r2SCAN meta-GGA predicts that a (10$\bar{1}$2) slab of MnFeAl in P6$_3$/mmc, #194 has a surface energy γ of 1.9 J/m².

r2SCAN meta-GGA gives Sc2TeS2 in Fddd a shear modulus of 33 GPa and an elastic modulus (E) of 83 GPa.

r2SCAN meta-GGA predicts that the (103) surface of ThSi2-type YSi2 in I41/amd has a surface energy γ of 0.7 J/m².

r2SCAN meta-GGA gives a (01$\bar{1}$2) slab of Al$_2$Zr$_5$N$_3$ in R$\bar{3}$m, #166 a surface energy γ of 1.6 J/m².

r2SCAN+rVV10 predicts that zinc-blende CaTe has a bulk modulus K of 28 GPa. In experiments on CaTe (Fm-3m), the bulk modulus is 42 GPa (powder).

HSE06 hybrid DFT predicts that Sr$_2$GeS$_4$ in P2$_1$/m, #11 has a calculated smallest valence-to-conduction band separation at the same k-point of 3.50 eV.

r2SCAN meta-GGA predicts that the (102) surface of La5Ag3 in I4/mcm has a work function of 2.9 eV.

r2SCAN meta-GGA predicts that DyFeC$_2$ in Amm2, #38 has a bulk modulus K of 154 GPa.

HSE06 with spin-orbit coupling predicts that Na$_2$SnAs$_2$S$_6$ in P$\bar{3}$, #147 has a difference between the direct and fundamental band gaps (HSE06+SOC) of 0.59 eV and a SOC-induced band gap narrowing (HSE06) of 0.00 eV.

HSE06 hybrid DFT predicts that Mg$_2$HgTe$_3$ in Cc, #9 has an enthalpy of formation of -0.8 eV atom⁻¹.

r2SCAN+rVV10 predicts that CdAsP in Pna2$_1$, #33 has a calculated smallest valence-to-conduction band separation at the same k-point of 1.52 eV.

PBEsol+DMFT at 600 K with J = 0.1 eV gives CdVO3 in Pnma (j: 0.1, double counting: following, bands: pbesol, kelvin: 600) a magnetic-ion PDOS normalized to the total DOS at the poorer DMFT gap edge (0 when the gap is absent or determined by a wide band) of 86 %.

r2SCAN meta-GGA predicts that GdFeO3-type BiMnO$_3$ has a largest atomic magnetic moment of 3.43 μ_B, a volume magnetization μ$_{0M}$ of 0.79 T, a Fermi-level spin polarization magnitude of 100 % and a min(E$_{non}$-FM) − E$_{FM}$ of 26 meV per magnetic atom. In the lab, BiMnO3 (monoclinic perovskite, C2) shows an ordered moment of 3.2 μB (for Mn, 20 K, neutron powder diffraction). In the lab, BiMnO3 (monoclinic perovskite, C2/c) shows a saturation moment per atom of 0.72 μB.

r2SCAN meta-GGA predicts that the (013) surface of Mo2CoB2 in Immm (no spin) has a work function of 4.7 eV.

r2SCAN meta-GGA predicts that a (001) slab of CuSbSe in Pbcn, #60 has a work function of 4.8 eV.

r2SCAN meta-GGA predicts that ZnInPS in R3m, #160 has a bulk modulus K of 69 GPa.

r2SCAN meta-GGA predicts that Fe3SnGe2 in P6/mmm has a net magnetization of 0.0 μ_B/atom.

G0W0 with the Bethe-Salpeter equation (from r2SCAN) gives SrTe$_2$ in Pa$\bar{3}$, #205 a calculated G0W0+BSE optical gap of 2.36 eV, an energy of the lowest-lying direct excitonic state at the G₀W₀+BSE level of 2.40 eV and a calculated binding energy of the exciton associated with the optical gap of 0.79 eV.

r2SCAN meta-GGA predicts that a (10$\bar{1}$) slab of Na$_2$AuBi$_2$ in C2/m, #12 has a surface energy γ of 0.3 J/m².

r2SCAN+U gives Ni2FeSbO6 in R3 an E(lowest collinear) − E(spin spiral) of 0.0 meV per magnetic atom, a fraction of the spin-twist energy cost canceled by competing exchange interactions of 0.00 %, an angle away from parallel or antiparallel alignment for the spiral's nearest rotating spins of 0.00 degrees and a spin-spiral rotation angle per unit length of 0 ° per nm.

r2SCAN meta-GGA gives Na$_2$SiTeO$_6$ in R3, #146 a bulk modulus K of 103 GPa.

r2SCAN meta-GGA predicts that a (001) slab of MnFeGa$_2$ in Pmmm, #47 has a surface energy γ of 1.5 J/m².

r2SCAN meta-GGA gives Al$_2$Se$_3$ in Cc, #9 a bulk modulus K of 35 GPa.

r2SCAN+rVV10 gives chalcopyrite CuGaS$_2$ a net magnetization of 0.0 μ_B/atom.

r2SCAN+rVV10 predicts that a (110) slab of Ag$_2$ZnSnSe$_2$S$_2$ in C2, #5 has a surface energy γ of 0.5 J/m².

r2SCAN meta-GGA gives NbAu$_8$ in I4/mmm, #139 a mass per unit volume of 17.31 g/cm^3, a formation energy with respect to competing phases of 73 meV atom⁻¹, an energy of cohesion of 3.74 eV atom⁻¹ and a density of states at the Fermi energy of 0.41 per eV per atom.

r2SCAN meta-GGA gives γ-MoC a shear modulus of 254.1 GPa and an elastic modulus (E) of 618 GPa.

r2SCAN+rVV10 gives CaLaCr$_2$O$_6$ in Pmn2$_1$, #31 an atomic volume of 11 Å³ per atom.

r2SCAN meta-GGA gives Zr5Pt3 in P63/mcm an enthalpy of formation of -0.9 eV atom⁻¹.

a test of r2SCAN's magnetic order (no splitting calculated) predicts that Mn$_2$V$_3$O$_8$ in C2/m, #12 (remark: not an altermagnet) has an average altermagnetic splitting ⟨ΔE⟩ from HSE06 of 0.000 eV.

r2SCAN meta-GGA predicts that Y$_4$Ni$_3$Sn$_4$ in R3, #146 has an atomic volume of 23 Å³ per atom.

r2SCAN meta-GGA predicts that a (211) slab of Re$_2$Be in I4/mcm, #140 has a work function of 4.9 eV.